Computed values

AgHg₂InSeS₃ in Cm | r2SCAN+SOC | mixing energy relative to AgHg₂InS₄ and AgHg₂InSe₄ in the I4̄2m structure: 1.957 meV per atom
Li₃NbO₄ in I4/mmm, -0.75% isotropic strain within the (110) plane | vdW-DF2 | average volume per atom: 9.6 Å3/atom [measured: unstrained Li3NbO4 (C2/m): volume = 9.39 Å³/atom (20 K, diffraction)]
Co₂AgSn₄ in R3̄m | r²SCAN (remark: without LO-TO splitting) | highest optical phonon frequency at Γ: 211 1/cm
PSeCl in P3m1, fixed AsSeCl cell | HSE06+D3 | calculated lowest direct band-gap energy E_dir: 1.646 eV
tetragonal YNbO₄ in I4₁/a, under uniaxial strain of +0.75% in the [001] direction | r2SCAN+D3(BJ) (remark: without LO-TO splitting) | highest optical phonon frequency at Γ: 805 1/cm [measured: unstrained YNbO4 (M fergusonite (monoclinic), C2/c): highest zone-centre phonon = 815 cm⁻¹ (powder, Raman-active modes only, Raman spectroscopy)]
SrMgRh2Ge2 in P-3m1 | AM05 | average volume per atom: 19.0 Å3/atom
LaLuO₃ in P6̄m2 | PBEsol | average volume per atom: 19.6 Å3/atom
Mg₂SnGeO₆ in R3 | BLYP | formation energy from the elements: -2.17 eV per atom
Cs₃Rb₂CuSb₂ in R3̄m, +3% shear deformation between [0001] and [112̄0] | HSE06 | calculated band gap: 1.60 eV
ZrMo₃S₆Te₂ in P3m1 | r2SCAN+D3(BJ) (remark: without LO-TO splitting) | highest optical phonon frequency at Γ: 435 1/cm
SrMn₂Sb₂ in P3̄m1, +1% isotropic strain within the (0001) plane | PBEsol (remark: not the ground state) | lattice strain perpendicular to the (0001) planes: -0.706 %
In3AlSb4 in R3m | LDA | calculated band gap: 0.00 eV
B1 GaSb | LDA | average DOS within approximately ±0.2 eV of the Fermi level: 0.543 states/eV per atom | average Fermi velocity: 11.84 10⁵ m/s | total energy per atom referenced to the zinc-blende (B3) structure: 157.0 meV per atom
NiSn in P2₁3 | HSE06 (remark: without LO-TO splitting) | highest optical phonon frequency at Γ: 195 1/cm
TiMoGe₂ in Imm2 | BEEF-vdW | average volume per atom: 15.7 Å3/atom
BeGaAlTe₄ in I4̄, +1.6% (001) biaxial strain, out-of-plane dimension fixed | PBEsol (remark: without LO-TO splitting) | highest optical phonon frequency at Γ: 448 1/cm
SnH in P3̄m1 | HSE06 | calculated lowest direct band-gap energy E_dir: 0.744 eV
LaMg₂Zn₂ in C2/m | BEEF-vdW | formation energy from the elements: -0.19 eV per atom
Hg2Zn2Se3Te in Cm | HSE06 | calculated band gap: 0.73 eV
Ti2TaZrN4 in I4/mmm | r²SCAN | formation energy from the elements: -1.69 eV per atom
ZrTaAl in Imma | PET-OMAD-S (machine-learned potential) (remark: without LO-TO splitting) | highest optical phonon frequency at Γ: 430 1/cm
HfTiO₄ in Pmn2₁ | r²SCAN | average volume per atom: 9.4 Å3/atom
Hg₄Zn₃Se₂Te₅ in R3m, +0.8% isotropic strain within the (112̄0) plane | r²SCAN | unit-cell parameter a: 4.440 Å | unit cell dimension c: 76.88 Å | volumetric mass density: 6.865 g/cm3 | ⟨dNN⟩: 2.664 Å | shortest bond length from Te to its first coordination sphere: 2.648 Å | maximum distance from Te to its first-shell neighbors: 2.842 Å
LiHSe in Cc | PET-OMat-S (machine-learned potential) (remark: without LO-TO splitting) | highest optical phonon frequency at Γ: 2297 1/cm